Relaxed structures from a DFT study of interstitial W in MgF2 (P42/mnm)

They can include metastable forms and reference structures, such as a clean host or a free molecule. Learned potentials proposed many of the starting structures, and made any amorphous part.

A periodic cell (F52Mg26W, charge +6), relaxed in r2SCAN with forces of up to 0.37 eV/Å left:
79
Lattice="9.2388 0 -3.0447 0 4.6194 -9.1341 4.6194 9.2388 0" pbc="T T T"
F 8.25 5.388 -10.778
F 10.136 12.916 -10.742
F 8.303 10.158 -10.61
Mg 11.413 11.424 -10.638
Mg 7.087 6.909 -10.464
F 10.115 8.339 -10.498
F 12.463 12.371 -9.27
Mg 9.209 4.554 -9.206
F 10.568 6.011 -9.155
F 3.131 8.108 -9.221
F 7.868 12.517 -9.178
Mg 4.677 4.595 -9.104
Mg 0.174 4.652 -9.111
F 6.047 5.977 -9.128
F 1.388 6.118 -9.104
Mg 4.887 9.201 -9.069
Mg 9.12 9.332 -9.055
F 6.161 10.63 -9.053
F 10.652 10.532 -9.032
F 7.91 7.807 -8.941
F 8.313 5.431 -7.688
F 3.713 10.16 -7.71
Mg 11.617 11.604 -7.726
F 5.51 12.913 -7.657
F 5.535 3.651 -7.563
F 3.728 5.618 -7.641
Mg 6.902 6.727 -7.571
Mg 2.294 6.982 -7.56
Mg 6.996 11.693 -7.641
F 8.278 10.125 -7.483
F 12.97 10.071 -7.502
F 5.729 8.407 -7.413
F 10.528 8.391 -6.779
F 7.986 3.155 -6.271
Mg 9.246 4.639 -6.215
F 3.204 3.266 -6.082
Mg 4.543 4.637 -6.123
Mg 4.417 9.306 -6.122
F 6.02 5.868 -6.046
F 10.752 5.909 -5.987
F 7.942 7.495 -6.044
F 3.153 7.83 -5.961
Mg 7.356 9.27 -6.046
F 10.8 10.574 -5.958
F 6.036 10.674 -6.043
W 11.31 8.973 -5.152
F 5.802 8.419 -4.795
F 12.886 10.084 -4.808
Mg 7.185 3.243 -4.611
F 0.965 3.788 -4.615
Mg 2.307 6.662 -4.604
Mg 6.924 6.709 -4.551
Mg 2.396 2.546 -4.488
F 5.383 3.6 -4.537
F 10.133 3.729 -4.52
F 8.116 5.096 -4.538
F 3.791 5.514 -4.487
F 9.876 8.032 -4.513
F 8.189 10.126 -4.501
F 6.112 0.841 -3.662
F 12.171 8.09 -3.687
Mg 5.077 9.259 -3.215
F 7.722 7.775 -3.085
F 1.513 1.545 -3.023
Mg 4.751 4.602 -2.984
F 10.604 5.892 -3.033
F 6.083 5.953 -3.015
F 3.421 7.954 -2.985
F 7.903 3.055 -2.91
Mg 9.187 4.544 -2.853
Mg 8.982 9.173 -2.939
F 3.103 3.518 -2.803
F 3.804 0.992 -1.478
F 5.624 3.573 -1.514
Mg 6.915 6.913 -1.478
F 5.587 8.421 -1.542
Mg 2.37 2.233 -1.438
Mg 2.325 5.045 -1.395
F 4.067 5.626 -1.438

A periodic cell (F52Mg26W, charge +5, atomic moments summing to 1 μB), relaxed in r2SCAN with forces of up to 0.20 eV/Å left:
79
Lattice="9.2388 0 -3.0447 0 4.6194 -9.1341 4.6194 9.2388 0" pbc="T T T"
F 8.077 5.425 -10.82
F 10.279 13.049 -10.663
Mg 7.042 7.167 -10.613
F 10.355 8.398 -10.645
F 8.485 10.036 -10.597
Mg 11.542 11.434 -10.589
Mg 9.163 4.673 -9.17
Mg 4.798 4.764 -9.187
F 1.387 6.134 -9.241
F 10.487 6.118 -9.202
F 5.957 6.28 -9.239
F 12.504 12.451 -9.204
Mg 0.108 4.687 -9.144
F 3.416 7.743 -9.058
F 8.019 7.833 -9.075
Mg 9.422 9.202 -9.055
F 10.61 10.717 -9.054
Mg 4.61 9.243 -8.985
F 5.867 10.787 -8.959
F 3.569 5.345 -7.772
F 5.519 3.775 -7.693
Mg 6.923 7.002 -7.652
Mg 11.567 11.717 -7.666
F 0.986 3.814 -7.632
F 8.175 5.485 -7.649
Mg 2.366 6.902 -7.587
F 8.268 10.135 -7.605
F 12.801 10.111 -7.563
F 5.632 8.476 -7.502
F 3.659 10.084 -7.517
F 10.402 8.511 -7.398
Mg 6.78 11.457 -7.413
Mg 4.535 4.618 -6.185
F 5.84 6.096 -6.245
F 3.301 3.08 -6.087
F 7.901 3.17 -6.108
Mg 9.174 4.653 -6.141
F 10.487 6.074 -6.116
F 7.878 7.752 -6.088
Mg 11.961 9.298 -6.082
F 3.322 7.714 -6.002
Mg 4.57 9.245 -5.978
Mg 9.067 9.27 -6.019
F 10.599 10.73 -6.014
F 5.953 10.66 -5.864
Mg 6.904 6.633 -4.773
F 10.493 8.515 -4.721
F 0.9 3.843 -4.601
F 10.244 3.883 -4.623
F 5.587 3.956 -4.626
F 3.525 5.345 -4.642
Mg 11.538 6.687 -4.611
Mg 2.241 6.779 -4.611
Mg 2.275 2.557 -4.545
Mg 6.942 2.644 -4.518
F 8.245 5.338 -4.545
F 12.535 10.083 -4.351
F 5.94 8.432 -4.313
F 8.013 9.958 -4.262
F 8.16 7.694 -3.495
Mg 4.557 4.68 -3.113
F 5.931 6.142 -3.146
F 3.301 7.524 -3.058
F 12.465 7.836 -3.081
F 1.433 1.492 -2.96
F 5.916 1.818 -2.977
F 3.316 3.188 -3.018
F 8.007 3.241 -3.004
Mg 9.374 4.612 -3.024
F 10.615 6.104 -3.033
Mg 11.119 9.276 -3.012
W 7.028 9.021 -2.772
F 5.393 8.693 -1.826
F 3.537 0.867 -1.584
F 5.852 4.157 -1.475
F 3.688 5.365 -1.461
Mg 6.745 5.984 -1.457
Mg 2.371 2.629 -1.421
F 7.458 7.878 -1.204

A periodic cell (F52Mg26W, charge +2, atomic moments summing to 1.9 μB), relaxed in r2SCAN with forces of up to 0.33 eV/Å left:
79
Lattice="9.2388 0 -3.0447 0 4.6194 -9.1341 4.6194 9.2388 0" pbc="T T T"
F 8.322 5.572 -10.731
Mg 6.921 6.923 -10.665
F 8.363 10.193 -10.675
Mg 11.477 11.479 -10.672
F 10.093 12.884 -10.66
F 10.092 8.226 -10.631
Mg 4.613 4.649 -9.173
Mg 8.936 4.597 -9.215
F 7.797 7.874 -9.156
Mg 9.162 9.259 -9.156
F 6.045 10.627 -9.166
F 12.317 12.407 -9.164
F 1.436 5.952 -9.121
F 6.085 5.964 -9.134
F 3.165 7.892 -9.15
Mg 4.606 9.264 -9.131
F 10.646 10.515 -9.145
F 7.785 12.551 -9.14
F 5.514 3.625 -7.712
Mg 2.332 6.907 -7.662
Mg 6.899 11.586 -7.682
F 9.694 3.568 -7.589
F 3.819 5.594 -7.583
F 8.335 5.609 -7.628
Mg 6.921 7 -7.64
Mg 11.532 7.192 -7.622
F 5.467 8.297 -7.621
F 10.031 8.296 -7.635
F 12.963 10.122 -7.606
F 3.695 10.153 -7.624
F 8.338 10.23 -7.593
Mg 11.495 11.452 -7.638
F 5.44 12.917 -7.557
F 3.242 3.434 -6.179
Mg 4.912 4.602 -6.194
F 6.008 10.602 -6.2
F 7.629 3.233 -6.088
F 1.408 5.79 -6.079
F 10.637 5.776 -6.123
F 6.197 6.002 -6.094
F 3.169 7.833 -6.123
F 7.799 7.921 -6.103
Mg 4.572 9.226 -6.137
Mg 9.23 9.232 -6.101
F 10.657 10.54 -6.096
Mg 8.931 4.619 -6.008
Mg 6.907 2.224 -4.553
F 5.499 3.615 -4.565
F 10.032 3.646 -4.621
W 2.313 4.512 -4.575
F 4.091 5.601 -4.602
Mg 6.971 7.014 -4.557
F 10.126 8.231 -4.607
F 5.532 8.385 -4.583
F 8.4 10.141 -4.562
F 12.951 10.13 -4.565
Mg 6.786 11.074 -4.569
F 8.344 5.61 -4.495
Mg 11.576 6.887 -4.516
F 7.761 3.255 -3.067
F 10.671 5.918 -3.073
F 6.034 1.352 -3.034
F 3.23 3.419 -2.974
Mg 4.899 4.622 -2.97
Mg 9.228 4.574 -3.026
F 6.134 6.054 -3.047
F 3.168 7.817 -3.023
F 12.415 7.833 -3.018
F 7.811 7.942 -3.041
Mg 4.589 9.195 -3.008
Mg 9.293 9.202 -3.038
F 1.39 1.344 -2.946
F 3.751 0.992 -1.561
F 3.792 5.565 -1.578
Mg 2.28 2.319 -1.476
F 5.533 3.664 -1.452
Mg 6.969 6.974 -1.523
F 5.482 8.272 -1.523
Mg 4.617 9.201 -0.011

A periodic cell (F52Mg26W, charge +1, atomic moments summing to 0.9 μB), relaxed in r2SCAN with forces of up to 0.58 eV/Å left:
79
Lattice="9.2388 0 -3.0447 0 4.6194 -9.1341 4.6194 9.2388 0" pbc="T T T"
F 10.388 12.963 -10.786
F 8.319 10.116 -10.658
Mg 11.581 11.43 -10.67
Mg 6.91 7.074 -10.628
F 10.173 8.387 -10.642
F 8.103 5.54 -10.512
Mg 5.209 4.503 -9.128
W 2.33 4.628 -9.128
Mg 9.206 4.67 -9.108
F 10.623 6.047 -9.14
F 6.059 6.178 -9.089
F 3.192 7.832 -9.132
F 7.89 7.891 -9.115
Mg 4.626 9.252 -9.127
Mg 9.273 9.272 -9.113
F 6.06 10.673 -9.123
F 10.66 10.667 -9.108
F 8.467 12.319 -9.079
F 12.475 12.445 -9.15
F 0.75 3.918 -7.774
F 3.864 5.361 -7.765
F 8.302 5.542 -7.59
Mg 2.277 6.991 -7.596
Mg 6.989 7.013 -7.571
F 5.586 8.386 -7.616
F 10.206 8.363 -7.602
F 3.726 10.094 -7.594
F 8.326 10.099 -7.582
F 12.954 10.099 -7.638
Mg 7.008 11.51 -7.593
Mg 11.637 11.505 -7.579
F 5.812 3.788 -7.463
F 3.256 3.228 -6.084
F 7.924 3.168 -6.057
Mg 4.671 4.628 -6.072
Mg 9.224 4.636 -6.093
F 10.611 6.03 -6.124
F 5.986 6.108 -6.082
F 3.288 7.781 -6.11
Mg 4.673 9.216 -6.084
Mg 9.268 9.249 -6.072
F 6.004 10.702 -6.102
F 10.568 10.717 -6.108
F 7.88 7.855 -6.041
F 12.68 10.097 -4.702
Mg 2.317 2.323 -4.56
Mg 6.855 2.38 -4.587
F 0.917 3.735 -4.587
F 10.165 3.784 -4.583
F 3.683 5.512 -4.589
F 8.286 5.522 -4.562
Mg 2.324 6.937 -4.57
Mg 11.503 6.872 -4.595
F 10.19 8.343 -4.575
F 5.538 3.786 -4.527
Mg 6.929 6.948 -4.549
F 5.571 8.373 -4.531
F 8.336 10.15 -4.533
F 7.832 3.216 -3.057
Mg 9.219 4.612 -3.052
F 10.601 5.993 -3.05
F 12.431 7.706 -3.076
Mg 9.286 9.215 -3.057
Mg 8.658 0.143 -3.037
F 1.377 1.419 -3.037
F 6.018 1.439 -3.016
F 3.248 3.185 -3.018
Mg 4.58 4.669 -3.037
F 5.965 6.105 -3.01
F 3.269 7.777 -3.037
F 7.869 7.838 -3.025
Mg 4.583 9.257 -3.048
Mg 2.246 2.375 -1.528
F 5.527 3.791 -1.527
F 3.667 5.499 -1.504
Mg 6.977 6.894 -1.524
F 5.391 8.527 -1.352
F 3.885 0.732 -1.349
F 0.786 1.56 -0.041

A periodic cell (F52Mg26W, atomic moments summing to 1.8 μB), relaxed in r2SCAN:
79
Lattice="9.2388 0 -3.0447 0 4.6194 -9.1341 4.6194 9.2388 0" pbc="T T T"
Mg 6.929 6.69 -10.888
F 8.339 5.471 -10.657
Mg 11.557 11.578 -10.676
F 10.159 12.995 -10.658
F 10.209 8.4 -10.633
F 8.615 10.542 -10.278
F 1.42 6.06 -9.154
F 6.104 6.099 -9.195
F 3.248 7.882 -9.161
F 12.502 12.521 -9.173
Mg 4.694 4.731 -9.131
Mg 9.272 4.679 -9.128
F 10.623 6.115 -9.148
F 7.897 8.122 -9.054
Mg 4.609 9.385 -9.118
F 10.808 10.678 -9.088
Mg 9.471 9.325 -9.025
F 7.865 12.674 -8.975
F 5.758 11.076 -8.906
F 5.6 3.772 -7.654
F 1.007 3.894 -7.557
F 3.786 5.631 -7.616
F 8.348 5.614 -7.641
Mg 2.342 6.975 -7.631
Mg 6.945 7.022 -7.637
F 5.511 8.365 -7.612
F 3.655 10.147 -7.583
F 8.376 10.247 -7.568
F 12.997 10.179 -7.624
Mg 11.638 11.622 -7.637
F 10.193 8.351 -7.534
Mg 6.951 11.653 -7.526
F 10.647 10.654 -6.186
F 7.875 3.252 -6.124
Mg 4.664 4.63 -6.143
Mg 9.261 4.654 -6.124
F 6.057 6.031 -6.134
F 10.668 6.021 -6.136
F 3.214 7.886 -6.083
F 7.829 7.878 -6.085
Mg 4.622 9.252 -6.099
Mg 9.223 9.277 -6.074
F 6.011 10.652 -6.093
F 3.237 3.256 -6.03
Mg 6.936 2.253 -4.688
F 3.687 5.552 -4.685
F 12.863 9.993 -4.671
Mg 2.247 2.281 -4.581
F 0.888 3.724 -4.596
F 5.51 3.66 -4.643
F 10.234 3.761 -4.643
F 8.373 5.543 -4.618
Mg 6.942 6.886 -4.58
Mg 11.538 6.931 -4.586
Mg 2.322 6.952 -4.588
F 5.537 8.292 -4.582
F 10.108 8.289 -4.598
F 8.292 10.14 -4.562
F 8.161 2.796 -3.321
F 6.017 1.26 -3.223
Mg 4.411 4.583 -3.192
F 5.976 5.798 -3.167
F 3.082 3.222 -3.129
Mg 9.265 4.507 -3.109
F 10.625 6.024 -3.055
F 3.263 7.784 -3.073
F 12.464 7.842 -3.062
Mg 4.613 9.22 -3.094
Mg 9.202 9.189 -3.083
F 1.382 1.381 -3.045
F 7.788 7.82 -3.029
F 5.253 3.401 -1.894
F 3.723 0.912 -1.556
F 3.673 5.511 -1.582
F 5.544 8.433 -1.556
Mg 2.324 2.324 -1.542
W 6.944 4.662 -1.545
Mg 6.986 7.251 -1.326
Mg 0.008 0.027 -0.021

A periodic cell (F52Mg26W, atomic moments summing to 1.8 μB), relaxed in r2SCAN with forces of up to 0.22 eV/Å left:
79
Lattice="9.2388 0 -3.0447 0 4.6194 -9.1341 4.6194 9.2388 0" pbc="T T T"
F 12.704 12.421 -11.951
F 8.33 5.564 -10.677
Mg 6.932 6.961 -10.655
F 10.155 8.365 -10.706
F 8.307 10.165 -10.661
Mg 11.556 11.59 -10.613
F 10.125 12.972 -10.601
Mg 9.248 4.622 -9.186
F 6.021 6.022 -9.152
F 10.628 6.038 -9.206
F 1.425 6.062 -9.166
Mg 9.233 9.24 -9.177
F 10.616 10.65 -9.154
Mg 4.614 4.636 -9.108
Mg 0.065 4.687 -9.1
F 7.854 7.828 -9.138
F 3.218 7.902 -9.136
Mg 4.655 9.244 -9.118
F 6.023 10.656 -9.112
F 7.832 12.484 -9.115
F 12.454 12.463 -9.128
F 8.293 5.436 -7.684
F 10.183 8.351 -7.708
F 8.331 10.149 -7.651
F 12.948 10.156 -7.658
F 5.546 3.721 -7.602
F 1.004 3.776 -7.606
F 3.698 5.537 -7.616
Mg 6.924 6.866 -7.649
Mg 2.324 6.961 -7.635
F 5.565 8.328 -7.624
F 3.697 10.132 -7.608
Mg 11.53 11.523 -7.638
Mg 6.945 11.56 -7.61
F 10.679 5.679 -6.449
Mg 9.272 4.373 -6.264
F 7.903 7.724 -6.166
Mg 9.27 9.267 -6.176
F 7.88 3.043 -6.128
F 3.263 3.201 -6.098
Mg 4.617 4.631 -6.104
F 5.92 6.099 -6.127
F 3.235 7.832 -6.12
Mg 4.609 9.243 -6.124
F 6.068 10.587 -6.13
F 10.643 10.618 -6.103
F 8.109 5.297 -4.99
F 0.882 3.534 -4.737
Mg 2.352 2.264 -4.609
Mg 6.911 2.287 -4.562
F 5.568 3.729 -4.609
F 10.133 3.715 -4.58
F 3.78 5.553 -4.584
Mg 2.302 6.901 -4.615
W 9.413 6.954 -4.631
F 5.508 8.398 -4.601
F 8.391 10.147 -4.61
Mg 6.747 6.956 -4.534
Mg 12.068 7.162 -4.501
F 12.943 10.137 -4.541
F 10.676 8.583 -4.066
F 3.278 7.872 -3.171
F 3.234 3.22 -3.086
F 7.842 3.239 -3.064
Mg 4.648 4.586 -3.071
Mg 9.215 4.627 -3.068
F 10.758 6.106 -3.057
Mg 4.643 9.313 -3.068
F 1.411 1.449 -3.038
F 5.929 1.563 -2.998
F 6.026 6.012 -3.016
Mg 9.171 9.346 -2.948
F 7.492 8.254 -2.78
Mg 2.334 2.377 -1.526
F 5.556 3.745 -1.507
F 3.797 5.529 -1.54
Mg 6.901 6.967 -1.49
F 5.324 8.24 -1.497
F 3.753 1.049 -1.424

A periodic cell (F52Mg26W), relaxed in r2SCAN with forces of up to 0.16 eV/Å left:
79
Lattice="9.2388 0 -3.0447 0 4.6194 -9.1341 4.6194 9.2388 0" pbc="T T T"
Mg 6.838 6.654 -10.807
F 8.397 5.573 -10.682
F 10.216 8.401 -10.665
Mg 11.586 11.586 -10.673
F 10.125 12.959 -10.644
F 8.554 10.632 -10.106
F 10.668 6.053 -9.174
F 3.247 7.864 -9.19
F 12.445 12.57 -9.169
Mg 4.656 4.71 -9.129
Mg 9.276 4.66 -9.146
F 1.441 6.025 -9.137
F 6.104 6.031 -9.139
Mg 4.641 9.27 -9.147
F 10.879 10.604 -9.115
Mg 9.457 9.305 -9.037
F 6.21 10.645 -8.992
F 7.736 12.777 -9
F 7.879 8.184 -8.866
F 5.511 3.7 -7.657
F 3.779 10.226 -7.652
F 8.387 5.626 -7.648
F 3.799 5.662 -7.617
Mg 2.349 6.988 -7.633
Mg 6.952 7.014 -7.612
F 5.454 8.291 -7.579
F 13.046 10.234 -7.62
Mg 11.613 11.611 -7.635
F 5.492 12.934 -7.619
F 10.184 8.314 -7.542
F 8.499 10.333 -7.501
Mg 7.01 11.625 -7.54
F 6.085 5.991 -6.152
F 10.744 10.564 -6.167
F 7.811 3.293 -6.118
Mg 9.255 4.639 -6.12
Mg 4.638 4.652 -6.144
F 10.707 5.974 -6.133
F 3.178 7.934 -6.084
F 7.8 7.917 -6.065
Mg 4.63 9.269 -6.098
Mg 9.247 9.257 -6.073
F 6.075 10.615 -6.1
F 3.142 3.344 -6.05
Mg 6.875 2.283 -4.678
F 5.386 3.575 -4.716
F 3.7 5.594 -4.675
F 8.394 0.975 -4.599
Mg 2.271 2.297 -4.582
F 0.84 3.675 -4.599
F 10.107 3.684 -4.567
F 8.43 5.616 -4.64
Mg 6.933 6.895 -4.605
Mg 11.537 6.922 -4.585
Mg 2.323 6.954 -4.586
F 10.086 8.246 -4.601
F 5.497 8.282 -4.57
F 8.374 10.208 -4.56
F 6.008 5.722 -3.352
F 6.149 1.131 -3.218
F 7.674 3.264 -3.224
Mg 4.427 4.603 -3.18
F 3.005 3.304 -3.102
Mg 9.245 4.639 -3.071
F 7.782 7.877 -3.078
F 12.444 7.883 -3.08
Mg 4.608 9.249 -3.072
Mg 9.23 9.198 -3.088
F 1.44 1.338 -3.048
F 10.638 6.045 -3.028
F 3.217 7.857 -3.043
F 5.331 3.275 -2.114
F 3.761 0.949 -1.573
F 3.669 5.508 -1.552
Mg 2.299 2.321 -1.544
W 6.943 4.643 -1.535
F 5.487 8.335 -1.536
Mg 7.047 7.254 -1.411
Mg 0.013 0.025 -0.019

A periodic cell (F52Mg26W, charge -1, atomic moments summing to 2.6 μB), relaxed in r2SCAN with forces of up to 0.18 eV/Å left:
79
Lattice="9.2388 0 -3.0447 0 4.6194 -9.1341 4.6194 9.2388 0" pbc="T T T"
F 8.184 5.303 -10.73
Mg 6.944 6.875 -10.676
F 10.259 8.351 -10.702
F 8.339 10.11 -10.732
Mg 11.519 11.529 -10.672
F 10.243 13.02 -10.696
F 8.261 7.376 -9.371
F 5.71 10.665 -9.431
F 7.912 12.658 -9.396
Mg 4.774 4.724 -9.206
Mg 4.449 9.223 -9.207
F 10.602 10.629 -9.182
Mg 9.167 4.586 -9.118
F 1.365 5.975 -9.141
F 10.638 5.953 -9.115
F 6.042 6.163 -9.063
F 3.216 7.715 -9.119
Mg 9.242 9.113 -9.122
F 12.446 12.372 -9.116
F 0.931 3.826 -7.607
F 5.65 3.888 -7.617
F 3.582 5.289 -7.625
F 8.292 5.42 -7.59
Mg 2.257 6.858 -7.609
Mg 7.263 7.07 -7.608
F 10.381 8.347 -7.624
F 5.371 8.434 -7.636
W 7.059 9.822 -7.63
F 12.794 10.039 -7.554
F 3.571 10.076 -7.622
Mg 11.432 11.493 -7.596
Mg 7.345 12.461 -7.586
F 8.764 11.187 -7.378
F 6.052 6.164 -6.159
F 7.842 3.153 -6.103
Mg 9.209 4.583 -6.065
F 10.613 5.987 -6.105
F 3.259 7.693 -6.133
Mg 9.272 9.184 -6.137
Mg 4.777 4.725 -6.025
Mg 4.457 9.233 -6.035
F 10.707 10.574 -5.999
F 8.228 7.465 -5.854
F 3.182 3.548 -5.764
F 5.747 10.665 -5.816
Mg 6.969 2.278 -4.557
F 5.621 3.738 -4.557
F 10.172 3.68 -4.563
Mg 11.513 6.899 -4.587
F 5.505 8.293 -4.569
F 12.953 10.098 -4.564
Mg 2.284 2.297 -4.539
F 0.879 3.709 -4.527
F 8.236 5.347 -4.515
F 3.841 5.611 -4.52
Mg 2.354 6.861 -4.549
Mg 6.951 6.899 -4.542
F 10.246 8.377 -4.529
F 8.332 10.16 -4.54
F 6.002 1.423 -3.058
F 6.015 6.002 -3.054
F 10.585 6.028 -3.076
F 12.505 7.709 -3.077
Mg 4.61 9.205 -3.052
Mg 9.243 9.24 -3.08
F 1.376 1.378 -3.016
F 7.904 3.121 -3.036
F 3.223 3.188 -3.03
Mg 4.637 4.578 -3.037
Mg 9.252 4.567 -3.04
F 3.266 7.761 -3.008
F 7.865 7.821 -3.044
F 3.786 0.975 -1.553
F 3.542 5.393 -1.599
F 5.565 8.345 -1.556
Mg 2.3 2.265 -1.531
F 5.516 3.664 -1.528
Mg 6.941 6.882 -1.532
Mg 4.586 9.162 -0.04

A periodic cell (F52Mg26W, charge -1, atomic moments summing to 2.6 μB), relaxed in r2SCAN with forces of up to 0.18 eV/Å left:
79
Lattice="9.2388 0 -3.0447 0 4.6194 -9.1341 4.6194 9.2388 0" pbc="T T T"
F 10.052 8.095 -10.685
F 8.492 10.132 -10.683
Mg 11.451 11.482 -10.721
F 10.185 12.928 -10.732
F 8.383 5.437 -10.635
Mg 7.012 6.869 -10.636
F 11.46 9.82 -9.649
Mg 9.331 4.512 -9.154
F 6.194 5.806 -9.188
F 3.165 7.859 -9.183
Mg 4.643 9.19 -9.179
F 6.196 10.447 -9.175
F 7.784 12.431 -9.168
Mg 4.69 4.451 -9.12
F 1.414 5.935 -9.14
F 10.661 5.918 -9.112
F 7.948 7.787 -9.138
Mg 9.472 9.34 -9.141
F 12.553 12.221 -9.114
Mg 4.631 13.791 -9.135
F 10.024 11.307 -8.795
F 5.51 7.886 -7.979
F 3.997 10.578 -8.019
F 3.609 5.339 -7.755
Mg 7.134 6.774 -7.681
F 8.44 5.383 -7.639
Mg 2.364 6.884 -7.571
F 10.2 8.33 -7.598
Mg 6.988 11.483 -7.636
F 5.556 12.863 -7.644
F 8.265 10.004 -7.547
Mg 11.387 11.681 -7.467
F 5.645 3.988 -7.425
F 12.866 10.377 -7.308
F 3.286 3.178 -6.103
Mg 9.327 4.543 -6.074
F 10.645 5.997 -6.104
W 4.715 7.686 -6.066
F 7.884 7.758 -6.075
Mg 9.255 9.177 -6.086
Mg 4.114 10.208 -6.127
F 6 10.783 -6.065
F 7.818 3.282 -5.998
Mg 4.528 4.737 -6.035
F 6.341 5.874 -6.008
F 12.403 7.866 -6.028
F 10.575 10.644 -6.005
Mg 2.391 2.281 -4.551
F 10.184 3.576 -4.594
F 5.52 3.669 -4.572
Mg 2.381 6.916 -4.608
Mg 11.566 6.88 -4.585
F 10.111 8.257 -4.563
F 8.326 10.074 -4.566
F 8.369 0.924 -4.528
Mg 6.938 2.295 -4.535
F 0.963 3.624 -4.536
F 8.513 5.459 -4.523
Mg 7.15 6.783 -4.467
F 3.599 5.315 -4.381
F 5.527 7.926 -4.164
F 10.692 5.907 -3.11
F 12.335 7.936 -3.104
F 6.084 10.515 -3.057
F 6.052 1.367 -3.039
F 3.281 3.085 -2.992
F 7.838 3.189 -3.037
Mg 4.683 4.498 -3.008
Mg 9.325 4.474 -3.032
F 6.201 5.794 -2.999
F 7.907 7.79 -2.99
Mg 4.588 9.213 -3
Mg 9.27 9.231 -3.047
F 3.783 5.508 -1.573
F 3.774 0.842 -1.493
Mg 2.343 2.185 -1.498
F 5.552 3.582 -1.514
Mg 6.976 6.836 -1.514
F 5.508 8.217 -1.494

A periodic cell (F52Mg26W, charge -1, atomic moments summing to 4.2 μB), relaxed in r2SCAN with forces of up to 0.14 eV/Å left:
79
Lattice="9.2388 0 -3.0447 0 4.6194 -9.1341 4.6194 9.2388 0" pbc="T T T"
Mg 11.43 11.484 -10.754
F 10.12 8.14 -10.722
F 8.454 10.09 -10.676
F 10.236 12.975 -10.7
F 8.331 5.389 -10.645
Mg 7.011 6.863 -10.629
F 11.453 9.895 -9.591
F 8.056 7.719 -9.177
F 3.256 7.792 -9.211
Mg 4.699 9.154 -9.158
F 6.157 10.514 -9.217
F 7.767 12.431 -9.173
Mg 4.681 4.444 -9.104
Mg 9.29 4.53 -9.146
F 1.401 5.927 -9.144
F 6.103 5.918 -9.143
F 10.593 5.929 -9.111
Mg 9.472 9.314 -9.142
F 12.537 12.224 -9.115
Mg 4.635 13.767 -9.143
F 9.955 11.338 -8.764
F 3.978 10.533 -8.009
F 5.846 8.257 -7.862
F 3.579 5.247 -7.705
Mg 7.127 6.84 -7.681
Mg 6.979 11.442 -7.657
F 8.357 5.353 -7.615
Mg 2.355 6.828 -7.601
F 10.229 8.335 -7.585
F 8.248 9.952 -7.553
F 5.534 12.837 -7.614
Mg 11.354 11.651 -7.463
F 5.698 4.016 -7.412
F 12.881 10.366 -7.315
F 3.286 3.083 -6.103
Mg 9.304 4.521 -6.075
F 10.619 5.98 -6.091
F 7.967 7.666 -6.078
W 4.531 7.75 -6.078
Mg 9.255 9.152 -6.082
Mg 4.093 10.342 -6.121
F 5.978 10.719 -6.062
F 7.822 3.237 -6.003
Mg 4.499 4.633 -6.027
F 6.084 6.015 -6.003
F 10.557 10.638 -5.998
F 0.945 3.612 -4.559
F 10.203 3.608 -4.586
F 5.552 3.67 -4.569
Mg 2.359 6.862 -4.578
Mg 11.58 6.857 -4.589
F 10.158 8.27 -4.562
F 8.315 10.032 -4.559
Mg 2.378 2.241 -4.537
Mg 6.951 2.262 -4.532
F 8.414 5.414 -4.548
Mg 7.124 6.839 -4.486
F 12.983 10.117 -4.545
F 3.561 5.234 -4.407
F 5.855 8.283 -4.281
F 10.645 5.926 -3.12
F 12.357 7.895 -3.103
F 1.425 1.354 -3.022
F 6.041 1.372 -3.033
F 3.313 3.053 -3.002
F 7.863 3.147 -3.039
Mg 4.679 4.501 -3.01
Mg 9.298 4.48 -3.043
F 6.114 5.895 -3.046
F 8.02 7.708 -2.974
F 3.235 7.803 -2.966
Mg 4.64 9.178 -3.032
Mg 9.282 9.217 -3.041
F 3.761 5.455 -1.552
F 3.751 0.804 -1.496
Mg 2.353 2.191 -1.497
F 5.605 3.618 -1.533
Mg 6.985 6.849 -1.539
F 5.538 8.236 -1.511
